DFT results

Compound, Symmetry, lab value, Theory, E_f [eV/atom]
Sc2B2O, R-3m, -, DFT-r2SCAN, -1.87
ZrCuSn, P6_3mc, -, r²SCAN+rVV10, -0.45
CaIr2Be3, P6/mmm, -, DFT-PBEsol, -0.37
Er2OsIr, P4/mmm, -, DFT-r2SCAN, -0.60
Hf7SiO16, P-4m2, -, DFT-r2SCAN, -3.64
Be2HfF8, I4_1/acd, -, DFT-r2SCAN, -3.72
Ta2Co, I4/mcm, -, DFT-r2SCAN, -0.18
In3SnO6, R-3, -, DFT-r2SCAN, -1.70
Na2AlSi3ON5, P31, -, DFT-r2SCAN, -1.49
PdHf3O8, P1, -, DFT-r2SCAN, -2.90
Mg4Zn4TeSe5S2, I-42m, -, DFT-r2SCAN, -1.15
Ti3MoN, Pm-3m, -, DFT-r2SCAN, -0.79
Ta3Ru, P4/mmm, -, DFT-r2SCAN, -0.31
Ta5(NH2)N8, C2/m, -, DFT-r2SCAN, -1.09
CuAl2-type Zr2Ni, -, "formation enthalpy = -112 kJ/mol (powder, calorimetry)", DFT-r2SCAN, -0.30
Zn2Cr7SbSe2S6, P-31m, -, DFT-r2SCAN, -0.65
ZrTa3Re4, Im-3m, -, DFT-r2SCAN, -0.44
Mn2Ga5, P4/mbm, -, DFT-r2SCAN, -0.15
barium orthotitanate, P6_222, Ba2TiO4 (P21/c): formation enthalpy = -2243 kJ/mol, DFT-r2SCAN, -3.18
Hg4Al6Te13, I-43m, -, r²SCAN+rVV10, -0.24
Ca3MgHf3ZrO12, P1, -, DFT-r2SCAN, -3.55
Cd2In3Sn3O12, I212121, -, DFT-r2SCAN, -1.68
perovskite strontium tantalum oxynitride, -, -, DFT-r2SCAN, -2.63
ZrCoSi, Pnma, -, DFT-r2SCAN, -0.81